{"formula": "RbCdAs", "sg": "P4/nmm, no. 129", "xc": "DFT-PBEsol", "formation energy [eV/atom]": -0.40}
{"formula": "Li₃UO₄", "sg": "I4/mmm, no. 139", "xc": "DFT (r2SCAN)", "volume [Å³/atom]": 10.4}
{"formula": "SiGeBi₂Se₆", "sg": "P31m, no. 157", "xc": "r2SCAN+rVV10", "remark": "doubtful: it includes the strain energy of another functional's geometry", "formation energy [eV/atom]": -0.43}
{"formula": "3R graphite (C)", "case": "uniaxial [112̄0] strain of -1%", "xc": "r2SCAN+rVV10", "remark": "without LO-TO splitting", "highest zone-center phonon frequency [cm-1]": 1624, "lab value": "unstrained C (diamond, Fd-3m): highest zone-centre phonon = 1332 cm⁻¹ (single crystal, Raman)"}
{"formula": "Ga3AlN4", "sg": "R3m", "case": "+1.6% uniaxial strain along [11-20], other dimensions held", "xc": "r2SCAN+rVV10", "energy relative to the unstrained cell [meV/atom]": 3.410, "uniaxial stress, positive in tension [GPa]": 6.088}
{"formula": "ordered W₀.₇₅Mo₀.₂₅Si₂", "sg": "P4/mmm, no. 123", "xc": "PET-OMAD-S (machine-learned potential)", "formation energy [eV/atom]": -0.48}
{"formula": "AgZnPO₄", "sg": "I4̄, no. 82", "case": "-1.6% (001) biaxial strain", "xc": "r2SCAN+D3(BJ)", "volume [Å³/atom]": 13.9, "lab value": "unstrained AgZnPO4 (P21/c): volume = 14.08 Å³/atom (296 K, diffraction)"}
{"formula": "MgZnY", "sg": "P6̄2m, no. 189", "xc": "PET-OMAD-S (machine-learned potential)", "formation energy [eV/atom]": -0.11}
{"formula": "AuPt₂", "sg": "P3̄m1, no. 164", "xc": "PET-OMAD-S (machine-learned potential)", "formation energy [eV/atom]": 0.04}
{"formula": "Sr₃La₃P₃TeSe₂", "sg": "Cm, no. 8", "xc": "SevenNet-l3i5 (machine-learned potential)", "transverse speed of sound in a polycrystal [km/s]": 2.450, "elastic Debye temperature [K]": 259.2}
{"formula": "SrNaN", "sg": "I4mm, no. 107", "xc": "TASK", "hole mass (harmonic mean over directions) [m_e]": 0.751}
{"formula": "Mg3CdSTe3", "sg": "R3m", "xc": "rev-vdW-DF2", "formation energy [eV/atom]": -0.86}
{"formula": "V₂Ir₃Mg", "sg": "P4/mmm, no. 123", "case": "with the lattice vectors of V₂Ir₃Al", "xc": "DFT (r2SCAN)", "mean distance to the nearest neighbour [Å]": 2.585, "mean distance from the Mg site to its 12 nearest neighbours [Å]": 2.743}
{"formula": "Cd2HgSeTeS", "sg": "C2", "xc": "Stillinger-Weber (force field)", "transverse speed of sound in a polycrystal [km/s]": 1.971, "elastic Debye temperature [K]": 213.9}
{"formula": "AuC₂N₃", "sg": "Cmcm, no. 63", "xc": "r2SCAN+D3(BJ)", "remark": "doubtful", "formation energy [eV/atom]": 0.36}
{"formula": "Hg₂Zn₄S₅Se", "sg": "R3m, no. 160", "case": "+2% biaxial (0001) strain at constant perpendicular cell length", "xc": "DFT-PBEsol", "lowest optical phonon at the zone centre (negative if imaginary) [cm⁻¹]": 23.02}
{"formula": "CsLiTeCl₆", "sg": "P312, no. 149", "case": "under an applied pressure of 8 GPa", "xc": "hybrid DFT (HSE06)", "calculated band gap [eV]": 2.88}
{"formula": "SiSO", "sg": "I2₁2₁2₁, no. 24", "xc": "DFT (r2SCAN)", "density [g/cm³]": 2.279, "mean distance to the nearest neighbour [Å]": 1.795, "lattice constant a [Å]": 4.758, "lattice constant b [Å]": 5.673, "lattice constant c [Å]": 8.222, "mean distance from S to its 2 nearest neighbours [Å]": 2.116}
{"formula": "PtPdNi2Si2", "sg": "P4mm", "xc": "rMS-RPBEl", "formation energy [eV/atom]": -0.67}
{"formula": "cubic PbTiO₃", "xc": "DFT (r2SCAN)", "volume [Å³/atom]": 12.2, "lab value": "PbTiO3 (P4mm): volume = 12.62 Å³/atom (298 K, diffraction)"}
{"formula": "In4SiGe3O14", "sg": "R-3m", "xc": "r2SCAN+D3(BJ)", "formation energy [eV/atom]": -2.04}
{"formula": "LaCuP", "sg": "P6₃/mmc, no. 194", "xc": "TM", "volume [Å³/atom]": 19.4}
{"formula": "Li₂CdSnS₄", "sg": "I4̄2m, no. 121", "xc": "DFT (r2SCAN)", "lowest optical phonon at the zone centre (negative if imaginary) [cm⁻¹]": 72.52, "mean electronic relative permittivity": 4.689, "long-wavelength refractive index (mean over directions)": 2.166, "birefringence (extraordinary less ordinary index)": -0.088}
{"formula": "Ca₃Mg₂Cu₂As₄", "sg": "P3̄m1, no. 164", "xc": "PET-OMAD-S (machine-learned potential)", "elastic constant C44 [GPa]": 38.84, "Poisson's ratio (Hill average)": 0.220, "longitudinal speed of sound in a polycrystal [km/s]": 5.104, "transverse speed of sound in a polycrystal [km/s]": 3.060, "elastic Debye temperature [K]": 366.4}